Computed values

CAM-B3LYP gives TiP2O6F2 [P-3] (at 0.5 GPa) a computed energy band gap of 7.8 eV. PBEsol+SOC predicts that YCoGa5 [P4/mmm, No. 123] has a computed energy band gap of 0.0 eV. When it is measured, the band gap is 0 eV (a metal, no gap). DFT-r2SCAN predicts that dialuminium titanium pentaoxide (Al2TiO5) [Pnnm, No. 58] (external pressure of 5 GPa) has a computed energy band gap of 4.3 eV. DFT-r2SCAN predicts that ZrPtGe [Pnma, No. 62] ((001) plane strained biaxially by +1%, remaining dimensions unchanged) has a computed energy band gap of 0.0 eV. GW (G0W0 from HSE06) gives BaInGaO4 [Imma] a computed energy band gap of 3.3 eV. PBE0 gives CdTeMoO6 [P-42_1m, No. 113] (uniaxial ε_[110] = +3%, ε⊥ = 0) a computed energy band gap of 5.1 eV. As measured, unstrained CdTeMoO6 (tetragonal, P-421m) has a band gap of 3.59 eV. evGW@r2SCAN gives Ga5N2P2As [Imm2, No. 44] (+2% strain applied along the [010] axis) a computed energy band gap of 1.6 eV. DFT-HSE06 gives Fe2MoTe6 [C2/m, No. 12] a computed energy band gap of 0.0 eV. GW (G0W0 from PBE) gives CsNa2P [Fm-3m, No. 225] a computed energy band gap of 1.7 eV. DFT (LDA) gives NpSi3 [P4/mmm] a computed energy band gap of 0.0 eV. DFT-HSE06 predicts that Au5Zn3 [P4/mmm, No. 123] ((001) biaxial strain, ε = +0.5%) has a computed energy band gap of 0.0 eV. M06-SX gives Mg2PbSnS4 [P2/m, No. 10] a computed energy band gap of 1.2 eV. HISS gives Ga2B4N5As [P3m1] (on the lattice of Ga2B4N5P) a computed energy band gap of 0.0 eV. DFT-HSE06 gives Mg4Sn3GeAs8 [P1, No. 1] (+1% strain applied along the [001] axis) a computed energy band gap of 1.4 eV. GLLB-SC gives MgZn2Te3 [Cm] a computed energy band gap of 2.1 eV. DFT-HSE06 gives MgAl2PbO6 [R3] a computed energy band gap of 3.1 eV. DFT-HSE06 gives Nb2MoReS8 [P3m1, No. 156] a computed energy band gap of 0.0 eV. HSE06+D3(BJ) predicts that VCdI4 [C2/m, No. 12] has a computed energy band gap of 2.4 eV. optB88-vdW gives La3FeO6 [Cmc2_1, No. 36] (ferromagnetic order) a computed energy band gap of 1.5 eV. r2SCAN+rVV10 predicts that Pd4InSn2Sb [I4/mmm, No. 139] (at the lattice parameters of Au4InSn2Sb) has a computed energy band gap of 0.0 eV. DFT-HSE06 predicts that Cu2CdGeSe2Te2 [Fmm2, No. 42] (-1.6% strain applied along the [100] axis) (remark: doubtful) has a computed energy band gap of 0.6 eV. sX-LDA predicts that Ca3Mg6Sb2NAs3 [P31m, No. 157] has a computed energy band gap of 1.6 eV. HSE06+D3(BJ) gives AuCl3 [P21/c] (+2.25% biaxial strain in the (001) plane, other dimensions held) a computed energy band gap of 2.4 eV. HSE12s predicts that PtSi4 [Ccce, No. 68] (external pressure of 5 GPa) has a computed energy band gap of 0.0 eV. rSCAN gives AgBaCoH6 [F-43m, No. 216] a computed energy band gap of 2.4 eV. HSEsol predicts that lanthanum stannate (La2Sn2O7) [Fd-3m, No. 227] (+1.5% strain applied along the [110] axis) has a computed energy band gap of 4.3 eV. In the lab, unstrained La2Sn2O7 (pyrochlore, Fd-3m) shows a band gap of 4.3 eV. DFT-r2SCAN predicts that Na2WBr6 [Fm-3m] has a computed energy band gap of 0.0 eV. DFT-HSE06 predicts that Al4ZrGeS10 [Amm2, No. 38] ((100) biaxial strain, ε = +1%) has a computed energy band gap of 1.5 eV. DFT-HSE06 predicts that Ag2CuAl3 [P4/mmm, No. 123] (at the lattice parameters of Rh2CuAl3) has a computed energy band gap of 0.0 eV. PBEsol+DMFT predicts that Mn2MoS4Se2 [P3m1, No. 156] has a computed energy band gap of 0.0 eV. evGW0@PBEsol predicts that Cd3Hg5O8 [P1, No. 1] (external pressure of 8 GPa) has a computed energy band gap of 1.4 eV. DFT-PBEsol predicts that Rb2AgF5 [P4/mmm, No. 123] (-1% strain applied along the [100] axis) has a computed energy band gap of 0.0 eV.